[rVV10] C₄H₅IN₂O (space group No. 2), (010) plane strained biaxially by -3% (remark: doubtful): electron band mass = 1.33 mₑ
[MACE-MPA-0 (machine-learned potential)] Rh₂MnTeO₈ (space group No. 10) (remark: doubtful): wavenumber of the lowest-lying optical phonon at the Brillouin zone centre (negative if imaginary) = 82.58 cm-1
[r2SCAN+D3(BJ)] Zr₂HfSTe₅ (space group No. 8), +1% (001) biaxial strain, out-of-plane dimension fixed: density of states within about 0.2 eV of the Fermi energy = 0.160 states/eV per atom, strain energy Es = 0.994 meV per atom, average in-plane stress (tensile positive) = 0.601 GPa
[BEEF-vdW] In3Te4 (space group R-3m), +2.25% shear strain between [11-20] and [0001]: density of states within about 0.2 eV of the Fermi energy = 0.210 states/eV per atom
[PBEsol+SOC] InFe₂Ti₂ (space group No. 127): magnetization M = 0.49 Bohr magnetons per atom
[r²SCAN] InB₃N₄ (space group No. 38), (010) plane strained biaxially by +0.75%: calculated energy gap = 1.07 eV
[GGA-PBEsol] InZr₃ (space group No. 194): 589 nm reflectivity = 55.19 %, index of refraction n for 589 nm light = 3.150, extinction coefficient at 589 nm = 3.301, index of refraction n for 193 nm light = 1.736, extinction coefficient at 193 nm = 2.300
[r²SCAN] CoNbHfSi₂ (space group No. 12): d_min(Si–first shell) = 2.214 Å, longest Si–neighbour distance in the first coordination sphere = 2.812 Å
[r²SCAN] PtTiIr₂Ca₄N₄ (space group No. 69): density of states within about 0.4 eV of the Fermi energy = 0.350 states/eV per atom
[HSE] Cd4S3Se (space group Pmc21): total energy with respect to the Pmn21-ordered phase = 0.259 meV per atom
[DFT-LDA] B2Al3N4P (space group I-4m2): calculated energy gap = 0.92 eV
[GGA-PBEsol] HgSe (space group No. 160): bulk modulus B = 51 GPa [measured: HgSe (F-43m): bulk modulus 53.8 GPa]
[r2SCAN+rVV10] AlGa₆PSb₆ (space group No. 44), (001) plane strained biaxially by -1%: directional harmonic mean hole mass ⟨1/mh*⟩⁻¹ = 0.186 mₑ, strain energy Es = 1.709 meV per atom, average in-plane stress (tensile positive) = -1.024 GPa
[PET-OMAD-S (machine-learned potential)] Au₄Pd₅ (space group No. 12): mean atomic volume = 15.6 Å³/atom
[HSE] Sr₂CaPBi (space group No. 123), external pressure of 3 GPa: unit-cell parameter a = 5.609 Å, lattice constant c = 5.300 Å, theoretical density = 4.534 g/cm3, nearest-neighbor distance averaged over all atoms = 2.953 Å, d_min(Ca–first shell) = 2.650 Å, longest Ca–neighbour distance in the first coordination sphere = 2.650 Å
[r²SCAN] Ga₈Co₄Mg₄CaSr₂Ba (space group No. 139): unit-cell parameter a = 6.553 Å, lattice constant c = 19.11 Å, theoretical density = 5.033 g/cm3, nearest-neighbor distance averaged over all atoms = 2.525 Å
[r²SCAN] Pb4PBiS (space group I4mm), at 1 GPa (remark: doubtful): density of states within about 0.2 eV of the Fermi energy = 0.113 states/eV per atom
[PBEsol+DMFT] NbLa₄Se₂S (space group No. 69), constrained to the La₄SbSe₂S lattice: largest screened d-shell local moment in the paramagnetic phase = 1.409 μ_B, maximum equal-time d-shell moment = 2.251 μ_B
[GGA-PBEsol] ZnMgO₂ (space group No. 122), (001) plane strained biaxially by -0.75%: static εr = 7.3
[HSE] SnAg₂SrSe₄ (space group No. 121), constrained to the CaAg₂SnSe₄ lattice: calculated min. direct gap = 1.668 eV
[GGA-PBEsol] Co₃Mn (space group No. 194): enthalpy of formation = 0.06 eV/atom
[r²SCAN] UCoGa (space group P-62m), +2.4% biaxial strain in the (0001) plane (remark: doubtful): magnetization M = 0.52 Bohr magnetons per atom [measured: unstrained UCoGa (P-62m): saturation moment per atom 0.2167 μB (spontaneous magnetization)]
[TM] C₁₁H₂₄Cl₆Tl₂Te₂ (space group No. 2) (remark: doubtful: it includes the strain energy of another functional's geometry): enthalpy of formation = -0.29 eV/atom
[AM05] NbAlSr₂O₆ (space group No. 225), [111] axis strained uniaxially by +2.4%: calculated energy gap = 2.91 eV